We ran AM05 on In2MgTe4 (space group Ama2, No. 40) and found that its calculated band gap is 0.54 eV.
We ran PBEsol on MnFe8Pt3 (space group P2/m) (remark: not the ground state; without LO-TO splitting) and found that its highest zone-center phonon is 293 cm⁻¹.
We ran PBEsol+D3(BJ) on HgCdSeTe (space group R3m, No. 160) and found that its formation energy is -0.21 eV per atom.
When Bi2Hf3Sb (space group Cmcm, No. 63) is calculated with PBEsol, the lowest optical phonon at the zone centre (negative if imaginary) is 37.40 cm⁻¹.
We ran PET-OMat-S (machine-learned potential) on NiCoZr2Si2 (space group R-3m, No. 166) and found that its bulk modulus is 129 GPa.
We ran r2SCAN on ZrSe (space group P6_3/mmc, No. 194) and found that its elastic Debye temperature is 391.1 K.
When Al2Zn2SiGeO8F2 (space group C2, No. 5) is calculated with r2SCAN, the volume is 10.2 Å³ per atom.
When C4H5IN2O (P-1) is measured, a = 6.526, b = 7.349, c = 7.64 Å (single crystal, 293 K, single-crystal diffraction, on the paper's own axes). When C4H5IN2O (space group P-1, No. 2) is calculated with HSE06+D3, the lattice constant a is 6.237 Å, the lattice constant b is 7.363 Å, the lattice constant c is 7.776 Å, the density is 2.329 g/cm³, the mean distance to the nearest neighbour is 1.239 Å and the shortest distance from O to its first shell of neighbours is 1.341 Å.
When Mg2SrSb2O8 (space group R-3, No. 148) is calculated with HSE06, the density is 4.760 g/cm³, the mean distance to the nearest neighbour is 1.989 Å, the lattice constant a is 5.176 Å, the lattice constant c is 22.90 Å and the mean distance from the Sb site to its 4 nearest neighbours is 1.879 Å.
We ran PBEsol on Al2YInN4 (space group P3m1, No. 156) (+1.5% biaxial strain in the (0001) plane) and found that its static dielectric constant is 12.2.
We ran HSE06 on Pb4Se3Te (space group P2/c, No. 13) (remark: doubtful: it includes the strain energy of another functional's geometry) and found that its energy relative to the Imm2 order is -7.296 meV/atom.
When HgCs (space group P-1, No. 2) is calculated with HSE06, the elastic Debye temperature is 59.04 K.